We ran PET-OMat-S (machine-learned potential) on CaZrIr2 in P4/mmm (remark: without LO-TO splitting) and found that its top optical phonon is 257 cm-1.

We ran HSE on Y2C3N6 in C2/m and found that its volume is 12.7 Å³/atom.

We ran PET-MAD-S 1.6+D3(BJ) (machine-learned potential) on zinc-blende GaSb in F-43m (biaxially strained by +2.4% in the (111) plane) and found that its energy relative to the unstrained cell is 11.22 meV/atom and its mean in-plane stress, positive in tension is 2.545 GPa.

We ran DD-r²SCANH on ZnGeN2 in R-3m (biaxially strained by +1% in the (10-10) plane) and found that its calculated band gap is 1.91 eV. As measured, unstrained ZnGeN2 (beta-NaFeO2-type orthorhombic, Pna21) has a band gap of 3.4 eV (powder, UV-vis diffuse reflectance).

We ran GGA-PBEsol on HfPdCuIn in F-43m (biaxially strained by +4.5% in the (110) plane) and found that its lowest optical phonon at the zone centre (negative if imaginary) is 65.97 cm⁻¹.

We ran GGA-PBEsol on MoW3O8 in Pm-3m and found that its net moment is 0.66 μB/atom.

When VRuCoSi3 in R3m is calculated with r²SCAN, the volume is 14.0 Å³/atom.

We ran PET-OMAD-S+D3(BJ) (machine-learned potential) on BaCdOTe in P6_3mc and found that its elastic constant C44 is 24.08 GPa, its Poisson's ratio (Hill average) is 0.320, its longitudinal speed of sound in a polycrystal is 3.470 km/s, its transverse speed of sound in a polycrystal is 1.787 km/s and its elastic Debye temperature is 200.3 K.

When Ag2In2SSe3 in C2 is calculated with GGA-PBEsol, the energy of formation is -0.39 eV/atom.

We ran MACE-MPA-0 (machine-learned potential) on Sc3TiSn2N2 in P3m1 and found that its lowest optical phonon at the zone centre (negative if imaginary) is 60.76 cm⁻¹.

We ran GGA-PBEsol on Ag2RaSiS4 in I-42m (remark: without LO-TO splitting) and found that its top optical phonon is 503 cm-1.

We ran GGA-PBEsol on Ta2VB4 in Immm and found that its elastic Debye temperature is 685.3 K.

We ran HSE on AgMg2GaO4 in I-42m and found that its lattice constant a is 4.829 Å, its lattice constant c is 8.692 Å, its density is 4.754 g/cm³ and its mean distance to the nearest neighbour is 1.945 Å.

When HgCd3Te4 in I-42m is calculated with GGA-PBEsol, the energy of formation is -0.32 eV/atom.

We ran r²SCAN on L12 MnNi3 (under biaxial strain of +1.6% in the (001) plane, other dimensions fixed) and found that its lowest optical phonon at the zone centre (negative if imaginary) is 200.6 cm⁻¹.

When Ba2CaAl in P4mm is calculated with MACE-MPA-0 (machine-learned potential), the elastic constant C44 is 10.37 GPa, the Poisson's ratio (Hill average) is 0.240, the longitudinal speed of sound in a polycrystal is 2.916 km/s, the transverse speed of sound in a polycrystal is 1.706 km/s and the elastic Debye temperature is 160.7 K.

When BaMg2O3 in Immm (at 2 GPa) is calculated with r²SCAN, the longest distance from Mg to its first shell of neighbours is 2.089 Å and the change in volume is -1.617 %.

We ran MACE-MPA-0+D3(BJ) (machine-learned potential) on ScCuSe2 in P-3m1 and found that its volume is 18.8 Å³/atom.

We ran GGA-PBEsol on SrLaZnNbO6 in P1 and found that its density is 6.333 g/cm³, its mean distance to the nearest neighbour is 2.071 Å, its lattice constant a is 5.607 Å, its lattice constant b is 5.621 Å, its lattice constant c is 5.625 Å and its mean distance from the Sr site to its 12 nearest neighbours is 2.835 Å.

When WRu5 in P-62m is calculated with HSE, the calculated band gap is 0.00 eV.

When alpha-CdP2 is calculated with r²SCAN, the lattice constant a is 9.937 Å, the lattice constant b is 5.429 Å, the lattice constant c is 5.193 Å, the density is 4.134 g/cm³ and the mean distance to the nearest neighbour is 2.295 Å. As measured, it has a = 9.9, b = 5.408, c = 5.171 Å (diffraction, on the paper's own axes) and a density of 4.19 g/cm³ (α, single crystal, directly measured density).

When BaAlGaSe4 in Ama2 is calculated with r²SCAN, the density is 4.450 g/cm³, the mean distance to the nearest neighbour is 2.540 Å, the lattice constant a is 11.48 Å, the lattice constant b is 11.44 Å, the lattice constant c is 6.251 Å and the mean distance from Ga to its 4 nearest neighbours is 2.423 Å.

When Hf2S3Te in P3m1 is calculated with r²SCAN+rVV10, the volume is 24.3 Å³/atom.

When BeGeN2 in I-42d is calculated with HSE, the calculated smallest direct gap is 4.528 eV. Experiment gives BeGeN2 (Pmc21) a band gap of 4.9 eV (powder, diffuse reflectance).